Computed values

* tetragonal LaCuTi2O6 (P4/mmm): PBE formation energy -2.66 eV per atom
* trigonal GeSi5 (P31m), on the lattice of SnSi5: GFN1-xTB (tight binding) (remark: without LO-TO splitting) top zone-centre optical mode 410 1/cm
* orthorhombic GaAl2Sb3 (Imm2), +0.75% uniaxial strain along [010]: MACE-MPA-0 (machine-learned potential) cell volume per atom 30.0 A^3/atom
* monoclinic In3B5As8 (Pm): r²SCAN (remark: doubtful: it includes the strain energy of another functional's geometry) formation energy 0.24 eV per atom
* tetragonal HfO2 (P42/nmc), -1% biaxial strain in the (110) plane: GW (G0W0@PBE) computed band-gap energy 6.26 eV [experimental value: unstrained HfO2 (monoclinic, P21/c): band gap 5.7 eV]
* orthorhombic ordered Ta0.5Nb0.5O2 (Cmmm): LDA (VWN) density of states N(E) averaged over approximately EF ± 0.2 eV 0.469 states/eV per atom
* tetragonal CaFeCoP2 (I-4m2): PET-OMat-S (machine-learned potential) lowest optical phonon frequency at Γ (imaginary shown as negative) 193.2 1/cm
* trigonal CoCu (P3m1), +1.5% biaxial strain in the (0001) plane: PBE density of states N(E) averaged over approximately EF ± 0.2 eV 0.713 states/eV per atom, spin polarization near EF -54.34 %, largest atomic spin magnetic moment 1.660 Bohr magnetons, energy relative to the unstrained structure 5.622 meV per atom, half-trace of the in-plane stress tensor (compression negative) 5.133 GPa
* Pb2TeS (R-3m): HSE06 computed band-gap energy 0.89 eV
* orthorhombic PbBr2 (Cmce), +1% biaxial strain in the (001) plane: r²SCAN+rVV10 longest center-to-vertex distance in the Br coordination polyhedron 3.053 angstrom, lattice strain perpendicular to the (001) planes -1.117 %
* orthorhombic CoFe (Cmmm), +2.25% uniaxial strain along [001], other dimensions held: PBEsol mean nearest-neighbour distance 2.437 angstrom, min. Fe–1NN distance 2.437 angstrom, longest center-to-vertex distance in the Fe coordination polyhedron 2.457 angstrom
* rhombohedral KNbO3: PET-OMat-S (machine-learned potential) cell volume per atom 13.7 A^3/atom [experimental value: KNbO3 (P4mm): volume 12.98 Å³/atom (diffraction)]